compound  space group  case  method  remark  volume [Å³/atom]  lab value
Hf₂N₂O  P3̄m1, no. 164  -  GGA-PBEsol  -  11.6  -
Fe₅Co₄Pd  P4/mmm, no. 123  -  GGA-PBE  -  12.0  -
Hf₃GeO₈  Cmmm, no. 65  under 9 GPa  GGA-PBEsol  -  9.9  -
c-boron nitride  -  -  GGA-PBEsol  -  5.9  volume 5.91 Å³/atom (diffraction)
PtAgCuAl  Pmmm, no. 47  -  EAM (force field)  doubtful: it relaxed to a cell whose proportions differ from the given one's by over 8%  14.6  -
ordered AlAs₀.₅Sb₀.₅  P3m1, no. 156  -  GGA-PBE  -  26.7  -
In₂Ag₃Bi₂  C2/m, no. 12  -  GGA-PBE  -  24.6  -
SbTaAs₂Cl₂  P3m1, no. 156  -  PBE+D3(BJ)  -  22.6  -
TaW₂N₃  P6̄m2, no. 187  -1% (0001) biaxial strain  PET-OMAD-S (machine-learned potential)  -  10.2  -
LaYC2I2  Cm  +2.4% biaxial strain in the (001) plane  PBE+D3(BJ)  -  26.5  -
NiAs-type magnesium sulphide  P6₃/mmc, no. 194  -  r2SCAN+D3(BJ)  -  17.3  MgS (Fm-3m): volume 17.61 Å³/atom (diffraction)
GeGa₂Te₄  R3̄m, no. 166  -  r2SCAN+rVV10  -  27.0  -
NbZrTi2Si4  Pmmm  +1.6% uniaxial strain along [001]  PET-OMAD-S (machine-learned potential)  -  15.5  -
RuCo  C2/m  +1.5% uniaxial strain along [010]  MACE-MPA-0 (machine-learned potential)  -  12.4  -
MoReTe₄  P6̄m2, no. 187  -  rev-vdW-DF2  -  25.5  -
GeHfCSn  R3m, no. 160  -  r²SCAN  -  19.7  -